formula  symmetry  system  method  remark  result  experiment
NaCoCl3  Cmcm  biaxially strained by +1.6% in the (001) plane  PBE+U  -  largest local magnetic moment (spin contribution) 2.633 μB  -
CoRhAl6  P-6m2  -  RPBE  -  mean atomic volume 15.2 Å³/atom  -
TiVSiGe  Pm  biaxially strained by -1.6% in the (010) plane  LDA  -  mean atomic volume 13.6 Å³/atom  -
PtPd  Imma  -  r2SCAN  doubtful  density of states within about 0.4 eV of the Fermi energy 1.514 states/eV per atom  -
SrCaPt3O8  R3m  -  revPBE  -  electron effective mass m* 1.72 m0  -
wurtzite InN  P63mc  -  LAK  without LO-TO splitting  top zone-centre optical mode 565 cm-1  InN (F-43m): highest zone-centre phonon 457 cm⁻¹ (film, Raman scattering)
Ba3SnO4  -  nanosheet, uniaxially strained by +2% along a shortest lattice vector  HSE06@PBE  doubtful  CBM depth below vacuum 2.89 eV  -
CuPt-ordered InP0.5As0.5  -  ε_[0001] = +1%, uniaxial  GFN1-xTB (tight binding)  -  elastic strain energy 0.598 meV/atom; uniaxial stress σ (positive in tension) 0.706 GPa  -
ordered Na2S0.5Se0.5  Amm2  -  PBE  -  mean atomic volume 22.2 Å³/atom  -
zinc-blende AlN  -  -  revPBE+D3(BJ)  -  computed E_gap 3.38 eV  band gap 5.4 eV (zincblende, indirect)
ordered Ta0.5Nb0.5Ru3  P4/mmm  ε_[100] = -0.75%, uniaxial  r2SCAN  -  mean atomic volume 14.5 Å³/atom  -
Cd2SO  P4/mmm  -  PBE  doubtful: the gap is so narrow that the bands may be crossed or inverted  computed E_gap 0.04 eV  -
LiMg6MnO8  P4/mmm  -2% biaxial strain in the (100) plane  PBEsol  -  total magnetic moment per atom 0.25 μ_B/atom  -
Li2AuSb  F-43m  +2.4% [111] uniaxial strain, lateral dimensions fixed  r2SCAN  -  computed E_gap 0.00 eV  -
Sr2ZrTiO6  P4/mmm  -  HSEsol  -  computed direct band gap 3.564 eV  -
NiAs2  Pa-3  using the PtAs2 cell parameters  HSE06  -  computed E_gap 0.00 eV  unstrained NiAs2 (β, rammelsbergite, marcasite type, Pnnm): band gap 0.05 eV (ceramic, approximate thermal gap from 400-500 K data, sintered sample, resistivity versus temperature)
Mo3CB2  Amm2  -  PET-OMAD-S (machine-learned potential)  -  G_VRH 127.1 GPa; polycrystalline Young's modulus (Hill) 331.2 GPa; VRH Poisson's ratio 0.303; polycrystalline longitudinal elastic wave velocity v_l 7.380 km/s; shear sound speed (polycrystalline) 3.923 km/s; elastic Debye temperature θ_D 590.9 K  -
LaNi2Ge2  I4/mmm  ε_[001] = +1%, uniaxial  PET-OMat-S (machine-learned potential)  -  softest optical mode frequency at q = 0 (negative if unstable) 58.49 cm-1  -
Na2GdAgI6  R3  -  PBE+U  -  mean atomic volume 38.7 Å³/atom  -
L12 Pd3Sn  -  ε_[111] = +0.5%, uniaxial  rev-vdW-DF2  without LO-TO splitting  top zone-centre optical mode 200 cm-1  -
BaTiO3  Amm2  -  GW (G₀W₀@PBE)  -  computed direct band gap 4.038 eV  BaTiO3 (P4mm): smallest direct gap 3.05 eV (298 K, optical absorption)
Sc5N4P  C2/m  -  SCAN  doubtful: it includes the strain energy of another functional's geometry  heat of formation -1.96 eV per atom  -
Ga2AlSb3  P3m1  -  PBE  -  mean atomic volume 30.0 Å³/atom  -
BaSr2Ti3O9  Cmmm  -  PBE  doubtful  harmonic mean of the directional hole effective masses 1.153 m0  -